Computed values

Q: What does r2SCAN+SOC give for a La3PtRh2Sn3(10-10) slab [P-62m] (thickness t = 19.4 Å)?
A: The calculated bandgap energy is 0.00 eV.

Q: What does DFT-HSE06 give for Ga2Po2Te2Zn [C2]?
A: The calculated bandgap energy is 0.81 eV.

Task: estimate the MS-B86bl result for the (010) surface of Pd2PtGe2 [Cmc21] (6.8 Å film).
Answer: calculated bandgap energy 0.00 eV

When Cd0.6Mg0.4Te (alloy, F-43m) is measured, the band gap is 2.35 eV (film, 5 K).
Q: What does DFT-HSE06 give for a Cd3Mg2Te5(100) slab [Imm2] (thickness t = 6.9 Å)?
A: The calculated bandgap energy is 2.66 eV.